{"formula": "As8 B5 Sc3", "sg": "No. 6", "xc": "PET-MAD-S 1.6 (machine-learned potential)", "cell volume per atom [Å3/atom]": 17.6}
{"formula": "Al1 B3 N4", "sg": "No. 44", "xc": "r2SCAN", "computed energy band gap [eV]": 2.86}
{"formula": "tetragonal germanium oxide", "case": "at 3 GPa", "xc": "PBEsol", "lattice constant a [Å]": 4.402, "lattice parameter c [Å]": 2.881, "theoretical density [g/cm^3]": 6.224, "mean distance to the closest neighbouring atom [Å]": 1.881, "d_min(Ge–first shell) [Å]": 1.881, "distance from Ge to its farthest first-shell neighbor [Å]": 1.904, "measured": "GeO2 (P42/mnm) at ambient pressure: a = 4.396 Å (298 K, X-ray powder diffraction); GeO2 (tetragonal, P42/mnm) at ambient pressure: density 6.229 g/cm³"}
{"formula": "GeSiP2", "sg": "Cm", "case": "+4.5% biaxial strain in the (010) plane", "xc": "WC", "density of states within about 0.2 eV of the Fermi energy [states/eV per atom]": 0.214, "mean magnitude of the group velocity on the Fermi surface [10⁵ m/s]": 11.91}
{"formula": "As4 O1 Se1", "sg": "No. 7", "case": "at 2 GPa", "xc": "r²SCAN+D3(BJ)", "density of states within about 0.4 eV of the Fermi energy [states/eV per atom]": 0.298}
{"formula": "Cl1 P1 Zn2", "sg": "No. 156", "case": "+2% biaxial strain in the (0001) plane", "xc": "PBE+D3", "computed energy band gap [eV]": 0.00}
{"formula": "matlockite (PbFCl)", "sg": "No. 129", "xc": "PBE", "remark": "without LO-TO splitting", "highest Γ-point phonon frequency [1/cm]": 277}
{"formula": "S8 Sn3 V1", "sg": "No. 166", "xc": "PET-OMat-S (machine-learned potential)", "arithmetic mean of the Voigt and Reuss shear moduli [GPa]": 23.39, "Hill-averaged Young's modulus [GPa]": 58.05, "elastic modulus C11 [GPa]": 66.10, "elastic modulus C12 [GPa]": 21.03, "elastic modulus C13 [GPa]": 19.49, "elastic modulus C33 [GPa]": 85.58}
{"formula": "hexagonal indium(III) nitride", "case": "+2.25% shear strain between [11-20] and [0001]", "xc": "PBEsol", "computed energy band gap [eV]": 0.00, "measured": "unstrained InN (wurtzite, P63mc): band gap 0.7 eV (298 K, approximate)"}
{"formula": "Nb2 O8 Ti1 V1", "sg": "No. 8", "xc": "HSE06+D3(BJ)-ATM", "computed energy band gap [eV]": 0.00}
{"formula": "Ga1 In1 Sb2", "sg": "No. 156", "xc": "PBE", "cell volume per atom [Å3/atom]": 33.2}
{"formula": "Al1 Cd3 Ga1 O8 Sn1", "sg": "No. 8", "case": "+1% biaxial strain in the (010) plane", "xc": "PBE", "lattice constant a [Å]": 18.52, "cell length b [Å]": 3.335, "lattice parameter c [Å]": 6.024, "theoretical density [g/cm^3]": 6.123, "mean distance to the closest neighbouring atom [Å]": 2.033, "d_min(Al–first shell) [Å]": 1.903}